DFT results

compound  symmetry  system  expt.  functional  remark  result
ordered Cd0.2Mg0.8O  I-4m2, no. 119  -  -  PET-OMat-S (machine-learned potential)  -  Hill shear modulus 41.80 GPa; Hill-averaged Young's modulus 111.2 GPa; c11 182.7 GPa; c12 47.50 GPa; c13 94.94 GPa; c33 139.4 GPa
InGaAlAs3  P3m1  -  -  PET-OMAD-S (machine-learned potential)  -  c44 26.02 GPa
Al2 Cu1 Se4  Fd-3m, no. 227  -  -  SevenNet-l3i5 (machine-learned potential)  -  cell volume per atom 21.0 Å^3/atom
Hg3 S2 Se3 Te1 Zn3  P31m, no. 157  -  -  PBE  -  unit-cell edge length a 7.287 Å; c-axis lattice parameter 6.948 Å; volumetric mass density 6.375 g/cm^3; average nearest-neighbor distance 2.500 Å
O2 Sn1  P6222, no. 180  -  O2 Sn1 (P42/mnm): electron mass 0.3 m_e (density-of-states)  LDA  -  effective mass of electrons 0.40 m₀
ZnCl2  -  sheet  -  PBE  -  average two-dimensional elastic modulus E_2D 30.90 N/m
Pt1 Se4 Ti1  P21/m, no. 11  -  -  rev-vdW-DF2  -  calculated bandgap energy 0.00 eV
high quartz (SiO2)  -  +0.5% [0001] uniaxial strain  unstrained SiO2 (P42/mnm): highest zone-centre phonon 966.2 cm⁻¹ (Raman)  CHGNet 0.3.0 (machine-learned potential)  without LO-TO splitting  highest Γ-point phonon frequency 1130 cm^-1
Co1 Ge1 Pt3 Si3  Pm, no. 6  -  -  r2SCAN+rVV10  doubtful: it includes the strain energy of another functional's geometry  formation enthalpy -0.57 eV per atom
Sb2 Se1 Te2  -  nanosheet, both in-plane lattice constants changed by +0.5%  -  PBE  -  strain energy 0.326 meV atom⁻¹; average in-plane stress (tensile positive) 0.375 N/m
Pt5Pd3Si8  Pm  -  -  PET-OMAD-S (machine-learned potential)  -  Hill shear modulus 63.51 GPa; Hill-averaged Young's modulus 170.0 GPa
O6 Pb2 Sn1 Zr1  P4mm, no. 99  -  -  HSE06  -  calculated direct band gap 3.749 eV
layered alpha-LiAlO2  -  -0.75% equibiaxial strain in (0001)  -  PBEsol+D3(BJ)  -  effective mass of electrons 0.53 m₀
Fe1 In2 Mn1 O6  R3, no. 146  -  -  PBE  not the ground state  density of states N(E) averaged over approximately E_F ± 0.2 eV 0.571 states/eV per atom; spin polarization ratio near the Fermi energy -95.52 %; largest single-site spin moment (m_max) 3.557 μ_B
Mo1 Se8 Ta1 Ti2  Pmm2, no. 25  +2.4% equibiaxial strain in (010)  -  PBEsol  -  density of states N(E) averaged over approximately E_F ± 0.4 eV 0.509 states/eV per atom
Cr1 N2 Ti1  P63/mmc, no. 194  -  -  r2SCAN  doubtful: it includes the strain energy of another functional's geometry  formation enthalpy -1.21 eV per atom